DFT results

Crystal; Symmetry; System; Method; Remark; Result; measured
tetragonal AlCuNi2; P4/mmm; -; r2SCAN; -; "length of lattice vector a 3.665 Å; c 3.335 Å; crystallographic density Dx 7.705 g cm⁻³; average nearest-neighbour interatomic distance 2.478 Å"; -
monoclinic C2Nb4SSeTe2; Cm; +1.5% biaxial strain parallel to (100); LDA; -; DOS near EF (about ±0.2 eV) 0.193 states/eV per atom; -
orthorhombic Cs2PdSe2; Immm; with the lattice vectors of Cs2PdS2; PBEsol; without LO-TO splitting; highest Γ-point phonon frequency 260 cm⁻¹; -
orthorhombic Br4FrRb3; Cmmm; -; TM; -; effective mass of electrons 0.39 m_0; -
orthorhombic AuBiNa2; Cmcm; -; HISS; -; mean atomic volume 27 Å³ per atom; -
rhombohedral Al4As5B; R3m; -; r2SCAN; -; "crystallographic density Dx 3.875 g cm⁻³; average nearest-neighbour interatomic distance 2.342 Å; length of lattice vector a 3.901 Å; c 48.13 Å; mean radius of the first coordination shell around the arsenic site 2.392 Å"; -
ZrPd2Au; I4/mmm; at 10 GPa; OFR2; -; "DOS near EF (about ±0.2 eV) 0.311 states/eV per atom; mean magnitude of the group velocity on the Fermi surface 6.074 10⁵ m/s"; -
tetragonal anhydrous magnesium chloride (MgCl2); P42/mnm; -; r2SCAN; -; calculated energy gap 5.6 eV; MgCl2 (R-3m): band gap = 7.5 eV (estimated from Cl K X-ray emission and absorption spectra)
tetragonal As2BaOTi2; P4/mmm; -; HSE06; -; calculated energy gap 0.0 eV; -
hexagonal CNb2Zn; P63/mmc; -; HSE06; -; minimum optical phonon frequency ω_min at the Γ point (imaginary modes negative) 69.63 cm⁻¹; -
trigonal Se4TiZr; P-3m1; -; r2SCAN+D3(BJ); -; "crystallographic density Dx 5.319 g cm⁻³; average nearest-neighbour interatomic distance 2.622 Å; length of lattice vector a 3.672 Å; c 12.16 Å; mean bond length between the Zr site and its 6 nearest neighbours 2.667 Å"; -
hcp Ar; P63/mmc; at 2 GPa; HSE06+D3; -; minimum optical phonon frequency ω_min at the Γ point (imaginary modes negative) 44.08 cm⁻¹; -
rhombohedral AsIn2P; R3m; -; HSE03; -; mean atomic volume 27 Å³ per atom; -
orthorhombic Al4GaN5; Immm; -; r2SCAN; -; effective mass of electrons 0.55 m_0; -
monoclinic HgSeTeZn; Cm; -; r2SCAN; doubtful: the gap is so narrow that the bands may be inverted; effective mass of electrons 0.04 m_0; -
RbAsCl2F2; C2; -; PBEsol; doubtful: the cell and its end members may not have kept one structure; alloy formation enthalpy from the C2 parent compounds RbAsF4 and RbAsCl4 2.524 meV atom⁻¹; -
KNa2CuO2; I4/mmm; -; PBEsol; -; calculated energy gap 1.6 eV; -
tetragonal Ca3Ga2Sr; P4mm; -; PBEsol; -; "ρλ along the c-axis 16.49 10⁻¹⁶ Ω m²; Poisson's ratio νH in the Hill approximation 0.215; longitudinal sound speed in the polycrystalline material 4.063 km/s; vt (polycrystal) 2.449 km/s; ΘD (elastic) 258.1 K"; -
tetragonal Al3Ru2Ti; P4/mmm; with the lattice vectors of TiCo2Al3; rSCAN; -; DOS near EF (about ±0.2 eV) 0.691 states/eV per atom; -
LaSc2RhZn2; I4mm; -; PET-MAD-S 1.6 (machine-learned potential); -; E_form -0.5 eV/atom; -
triclinic Cu2InSScSe3; P1; -; PBEsol; -; minimum optical phonon frequency ω_min at the Γ point (imaginary modes negative) 50.84 cm⁻¹; -
orthorhombic Ir2Pt; Immm; -; HSE06; -; calculated energy gap 0.0 eV; -
tetragonal MnNb4; I4/m; +3% biaxial strain parallel to (001); r2SCAN; -; mean atomic volume 17 Å³ per atom; -
SrCo2Pb2; I4/mmm; -; HSE06; without LO-TO splitting; highest Γ-point phonon frequency 224 cm⁻¹; -
trigonal CN2Nb2Ti; P-3m1; -; HSE06; -; mean atomic volume 10 Å³ per atom; -
CrIrTe; Cmcm; +1.2% shear strain between [010] and [001]; PBEsol; -; DOS near EF (about ±0.2 eV) 0.403 states/eV per atom; -
tetragonal CaNRhSi; P4/nmm; -; r2SCAN; -; E_form -1.2 eV/atom; -
beta-elemental tin; I41/amd; -1% biaxial strain parallel to (110); HSE06; -; mean atomic volume 27 Å³ per atom; unstrained Sn (I41/amd): volume = 27.05 Å³/atom (diffraction)
rhombohedral AlB4N5; R3m; (0001)-plane biaxial strain: +1%, cell clamped out of plane; r2SCAN; -; "average nearest-neighbour interatomic distance 1.572 Å; shortest bond length from Al to its first coordination sphere 1.748 Å; maximum first-shell Al–neighbour separation r_max 1.885 Å"; -
rhombohedral O3RbRu; R-3m; -; rMS-RPBEl; -; calculated energy gap 0.0 eV; -
monoclinic S4SeSnTeW2; Cm; -; LDA; doubtful: it includes the strain energy of another functional's geometry; E_form -0.5 eV/atom; -
orthorhombic AgTi; Pmma; -; HSE06; without LO-TO splitting; highest Γ-point phonon frequency 219 cm⁻¹; -